DFT results

compound & space group & system & theory & volume [Å^3/atom] & experiment \\
\hline
monoclinic PbSi$_5$Ge$_6$ & #8 & - & vdW-DF-cx & 23.2 & - \\
trigonal CuBr$_2$ & #164 & - & vdW-DF & 25.4 & CuBr2 (C2/m): volume 25.58 Å³/atom (293 K, diffraction) \\
monoclinic Co$_2$NiSn$_2$S$_2$ & #12 & (001) plane strained biaxially by -1.5% & DFT (PBE) & 15.9 & - \\
tetragonal Sn$_2$Si$_3$Ge$_5$ & #119 & (100) plane strained biaxially by +1.5% & WC & 25.0 & - \\
monoclinic CuZr & #8 & - & PET-OMat-S (machine-learned potential) & 17.5 & - \\
hexagonal WPdGe & #189 & - & MACE-MPA-0 (machine-learned potential) & 15.0 & - \\
LiAlSe2 & Pna21 & - & DFT (PBEsol) & 23.0 & - \\
Ge2As2Te5 & P-3m1 & - & rev-vdW-DF2 & 27.6 & - \\
hexagonal CrNiSb & #189 & (0001) plane strained biaxially by +1% & DFT (PBEsol) & 15.6 & - \\
orthorhombic In$_3$GaPSb$_3$ & #25 & - & PET-OMAD-S (machine-learned potential) & 30.6 & - \\
rhombohedral B$_2$NP & #166 & - & PET-OMAD-S (machine-learned potential) & 7.6 & - \\
LaYBr3Cl3 & P-6 & +0.75% biaxial strain in the (0001) plane & DFT (PBE) & 28.3 & - \\
orthorhombic CuSbF$_2$Br$_2$ & #31 & - & SevenNet-l3i5+D3(BJ) (machine-learned potential) & 19.7 & - \\
KI & Fm-3m & at 1.5 GPa & PET-OMat-S (machine-learned potential) & 41.5 & KI (Fm-3m) at ambient pressure: volume 43.78 Å³/atom (diffraction) \\
cubic ZrNF & #216 & - & DFT (PBEsol) & 11.4 & - \\
tetragonal HfTa$_2$Nb$_2$N$_5$ & #107 & (001) plane strained biaxially by +0.75% & SevenNet-0 (machine-learned potential) & 11.2 & - \\
tetragonal MgTiO$_3$ & #140 & P = 6 GPa & rigid-ion Morse (force field) & 10.3 & MgTiO3 (R-3) at ambient pressure: volume 10.25 Å³/atom (diffraction) \\
Mg2Ni4Ag6B & Fd-3m & - & DFT (PBE) & 15.2 & - \\
monoclinic SnReSe$_4$ & #10 & P = 1.5 GPa & rev-vdW-DF2 & 22.2 & - \\
cubic TiSi$_2$ & #225 & - & MACE-MPA-0 (machine-learned potential) & 16.6 & TiSi2 (Fddd): volume 14.14 Å³/atom (diffraction) \\
orthorhombic InGaAsN & #24 & - & SevenNet-l3i5 (machine-learned potential) & 19.0 & - \\
WC-type NbN & - & P = 3 GPa & AM05 & 10.7 & NbN (P-6m2) at ambient pressure: volume 10.44 Å³/atom (diffraction) \\
NdCoCu4In & Pnma & - & DFT (PBE) & 15.9 & - \\
orthorhombic Cs$_4$Ge$_3$S$_3$ & #42 & - & CHGNet 0.3.0 (machine-learned potential) & 36.6 & - \\